DFT results

Formula	Symmetry	System	Functional	Remark	Work function [eV]	measured
tetragonal RhIr₈(100) surface	I4/mmm	16.2 Å slab	DFT (r2SCAN)	-	4.89	-
Sr2InSn	P21/m	(100) surface, 18.7 Å film	OFR2	-	3.04	-
tetragonal Pd₃Pt₄Sb(100) surface	I4/mmm	7.9 Å slab	HSE12s	-	5.14	-
orthorhombic OsPuB₄(010) surface	Cmmm	9.4 Å slab	hybrid DFT (HSE06)	not the ground state	3.15	-
monoclinic Bi₂In₃Ba(110) surface	C2/m	15.9 Å slab	HISS	-	3.52	-
tetragonal Ag₂TbSi₂(100) surface	I4/mmm	4.1 Å slab	DFT (PBEsol)	-	4.07	-
monoclinic Zn₂Cu₄Y₃(010) surface	C2/m	8.5 Å slab	DFT (r2SCAN)	-	3.55	-
rhombohedral AlAuSr₂(112̄0) surface	R3m	4.5 Å slab	DFT (r2SCAN)	-	2.85	-
NiRuMo	-	slab model of the (010) surface, ~8 Å thick, indexed on the ordered crystal's axes	BEEF-vdW	-	4.98	-
Np2NSb	R-3m	(11-20) surface, 5.0 Å film	DFT (PBEsol)	-	3.40	-
hexagonal AgAuSr(112̄0) surface	P6̄m2	7.1 Å slab	DFT (r2SCAN)	-	3.41	-
Y3PdAg2	P4/mmm	(110) surface, 10.0 Å film	DFT (r2SCAN)	-	3.27	-
MoVTa	-	slab model of the (100) surface, ~8 Å thick, indexed on the ordered crystal's axes	hybrid DFT (HSE06)	-	3.79	-
tetragonal ZnLa₈(110) surface	I4/mmm	22.6 Å slab	HSEsol	-	2.90	-
Sc4PtAu2Zn	R-3m	(11-20) surface, 7.0 Å film	DFT (PBEsol)	-	3.70	-
Ta4NbW	P4/mmm	(110) surface, 6.9 Å film	DFT-LDA	-	4.94	-
tetragonal Al₅NiCo₂(100) surface	I4mm	9.9 Å slab	r2SCAN+rVV10	-	4.62	-
1T-palladium diselenide(112̄0) surface	-	9.4 Å slab	rMGGAC	-	4.96	PdSe2 (puckered pentagonal layered, Pbca): work function = 4.88 eV (film, 20 layers, Kelvin probe force microscopy)
orthorhombic Co₃MnB₂(110) surface	Fmm2	5.4 Å slab	DFT (r2SCAN)	-	4.31	-
SrMgLaIn	-	(110) film, about 14 Å thick, with Pb for the outermost In	DFT (PBEsol)	-	3.30	-
tetragonal RuV₇(100) surface	I4/mmm	4.2 Å slab	HSE12	-	4.72	-
WCo5	P-62m	(10-10) surface, 11.3 Å film	DFT (PBEsol)	-	4.61	-
monoclinic Zn₂Au₂Pd₅(001) surface	C2/m	11.3 Å slab	DFT (r2SCAN)	-	5.01	-
tetragonal Ga₂MoNb₂(101) surface	P4/mbm	9.3 Å slab	DFT (r2SCAN)	-	4.04	-
orthorhombic NiTaP(100) surface	Pnma	9.1 Å slab	r2SCAN+rVV10	-	5.05	-
tetragonal RhYPO(100) surface	P4/nmm	7.8 Å slab	DFT (r2SCAN)	-	4.05	-
V	-	(0001) film, about 11 Å thick, with Mn for the outermost V	BEEF-vdW	-	4.57	-
monoclinic RbCsO₂Cl(010) surface	Cm	4.9 Å slab	DFT (PBEsol)	-	4.01	-
Sc5Pt4Ga	P4/mmm	(110) surface, 4.6 Å film	DFT (r2SCAN)	-	3.67	-
Hf4MoPd	P4/mmm	(110) surface, 9.4 Å film	DFT (r2SCAN)	-	4.28	-
Rh7Pt2	P-31m	(0001) surface, 13.2 Å film	mBEEF	-	5.18	-
monoclinic GaFe₅(100) surface	C2/m	13.8 Å slab	DFT (r2SCAN)	-	3.95	-